First-principles data

Task: estimate the HSE06 result for TiSnS2Te2 (P-3m1, trigonal).
Answer: computed energy band gap 0.00 eV

Q: What does HSE06 give for InAg2Sn4 (C2/m, monoclinic) (on the lattice of PdAg2Sn4)?
A: The mean density of states in a window of roughly ±0.2 eV centred on E_F is 0.364 states/eV per atom.

Q: What does SG4 give for BaLaN (P4/nmm, tetragonal)?
A: The cell volume per atom is 30.3 A^3/atom.

Task: estimate the sX-LDA result for As4SO7 (P-1, triclinic) (at 1.5 GPa).
Answer: computed minimum vertical band gap 3.637 eV

Task: estimate the PBEsol result for ZrNi2In5 (I4/mmm, tetragonal).
Answer: cell volume per atom 18.3 A^3/atom

Q: What does PBEsol give for Ni2Ir4GaAl (P4/mmm, tetragonal)?
A: The formation energy is -0.25 eV atom⁻¹.

Q: What does r²SCAN give for In4AlPAs4 (Cm, monoclinic) (+1% biaxial strain in the (001) plane)?
A: The maximum distance from P to its first-shell neighbors is 2.591 angstrom and the strain perpendicular to the (001) plane is -0.876 %.

Task: estimate the G0W0+BSE result for CsCl-type CsBr.
Answer: E_B of the lowest-lying direct exciton 0.720 eV, lowest bright exciton energy 6.465 eV and refractive index at 589 nm including excitonic effects 1.738
Experiment gives it a refractive index of 1.66 (typical value).

Task: estimate the PBEsol result for SrCaZnP2 (Cmc2_1, orthorhombic).
Answer: v_t (polycrystal) 3.092 km s⁻¹ and Debye temperature Θ_D from the average sound velocity 360.7 K

Task: estimate the r²SCAN result for Ta2O5 (Cmmm).
Answer: cell volume per atom 13.9 A^3/atom
As measured, Ta2O5 (Pmmm) has a volume of 12.73 Å³/atom (diffraction).

Q: What does r²SCAN+D3(BJ) give for Hf3TiSe8 (R-3m, rhombohedral)?
A: The C33 is 36.08 GPa, the C44 is 4.41 GPa and the ν_VRH is 0.276.

Q: What does HISS give for HfSnSe2Te2 (Cm) (on the lattice of HfTiSe2Te2)?
A: The computed energy band gap is 0.00 eV.